DFT results

monoclinic ScHfMn$_3$Co in Cm by DFT-r2SCAN → heat of formation -0.2 eV/atom
monoclinic K$_5$Ti$_6$Te$_{12}$ in Pm by r2SCAN+rVV10 → crystallographic density D$_x$ 4.79 g/cm^3, energy above the convex hull of competing phases 14 meV per atom, cohesive energy 3.80 eV/atom, density of states at the Fermi energy 0.20 per eV per atom
MgBe8C3N2 in P-3m1 by diffusion Monte Carlo on cohesion (with LDA's fixed nodes, against r2SCAN) → ΔE$_{coh}$ (DMC − DFT) -0.26 eV/atom
monoclinic ordered MgSiAs$_{1.5}$P$_{0.5}$ in C2 by diffusion Monte Carlo on cohesion (with LDA's fixed nodes, against r2SCAN) → ΔE$_{coh}$ (DMC − DFT) -0.05 eV/atom
(1 0 0) tetragonal VBO$_4$ surface in I$\bar{4}$ by DFT-r2SCAN → ionization potential 8.9 eV
CdCr2SeS3 in Imm2 by DFT-r2SCAN → crystallographic density D$_x$ 4.61 g/cm^3, energy above the convex hull of competing phases 8 meV per atom, cohesive energy 3.74 eV/atom
(11$\bar{2}$0) 4H-Ge surface by DFT-r2SCAN → γ$_{surf}$ 1.1 J m⁻²; vs measured: Ge (Fd-3m): surface energy = 1.06 J/m² ({111} implied)
tetragonal LiReO$_4$ in P4$_2$/mnm by DFT-r2SCAN → volume per atom 26 Å3/atom; vs measured: LiReO4 (P-1): volume = 14.47 Å³/atom (diffraction)